DFT results

| compound | space group | case | theory | remark | result | observed |
|---|---|---|---|---|---|---|
| tetragonal Sr2TeH2 | I4/mmm | - | HSE06 | - | calculated widest gap near the Fermi level 2.361 eV; calculated gap between filled and empty levels 2.361 eV | - |
| monoclinic Ba2WO3F4 | Cc | Br substitutional on O (Br_O) (site 3 of 3), 1 in every 12 substituted | HSE06 | - | calculated widest gap near the Fermi level 3.538 eV; calculated gap between filled and empty levels 1.572 eV; net spin moment of the cell 1 μB; largest spin moment on one atom 0.382 μB | - |
| monoclinic Mg3Pb3S4Se2 | C2 | neutral Se on the S site (Se_S) (3-fold site), 36-atom simulation cell | HSE06 | - | calculated widest gap near the Fermi level 1.764 eV; calculated gap between filled and empty levels 1.764 eV | - |
| Ag2GeS3 | Cmc21 | Ga substituting for Ge, 1 in 6 | SG4 | - | calculated widest gap near the Fermi level 0.557 eV; calculated gap between filled and empty levels 0.000 eV | undoped Ag2GeS3 (Cmc21): band gap 1.98 eV (optical absorption edge) |
| tetragonal BaTiNiP2 | I-4m2 | - | HSE06 | doubtful: the k-points may have missed a band edge, or a crossing of bands | calculated widest gap near the Fermi level 0.469 eV; calculated gap between filled and empty levels 0.469 eV | - |
| Cd2SnO4 | Pbam | Cr substituting for Sn, 1 in 4 | r2SCAN+rVV10 | - | calculated widest gap near the Fermi level 0.368 eV; calculated gap between filled and empty levels 0.368 eV | - |
| orthorhombic magnesium molybdate | Cmcm | neutral Mo-site vacancy (V_Mo), 36-atom simulation cell | DSH | - | calculated widest gap near the Fermi level 6.477 eV; calculated gap between filled and empty levels 6.477 eV; net spin moment of the cell 2 μB; largest spin moment on one atom 0.872 μB | undoped MgMoO4 (C2/m): band gap 4.97 eV (single crystal, optical absorption edge) |
| hexagonal lanthanum orthophosphate | - | neutral O interstitial (O_i), 36-atom simulation cell | HISS | - | calculated widest gap near the Fermi level 7.702 eV; calculated gap between filled and empty levels 7.702 eV | undoped LaPO4 (P21/c): optical gap 8.0 eV (host exciton creation energy near 10 K) |
| triclinic Mg2Cd2HgS5 | P1 | Cu substitutional on Mg (Cu_Mg) (site 2 of 2), 1 in every 6 substituted | RS-DDH | doubtful: the k-mesh, or the interpolation on it, may be too coarse | calculated widest gap near the Fermi level 1.360 eV; calculated gap between filled and empty levels 0.000 eV; largest spin moment on one atom 0.305 μB | - |
| monoclinic Ge4Si3 | Cm | In substitutional on Ge (In_Ge) (site 6 of 8), 1 in every 24 substituted | HSE06 | - | calculated widest gap near the Fermi level 0.746 eV; calculated gap between filled and empty levels 0.000 eV | - |
| monoclinic lead titanium oxide | P21/m | neutral O-site vacancy (V_O) (2-fold site), 30-atom simulation cell | HSE06 | - | calculated widest gap near the Fermi level 1.983 eV; calculated gap between filled and empty levels 1.952 eV | - |
| Sr3V2AsO7 | Cm | middle pair | HSE06 | - | calculated widest gap near the Fermi level 0.635 eV; calculated gap between filled and empty levels 0.000 eV; net spin moment of the cell 2 μB; largest spin moment on one atom 0.511 μB | - |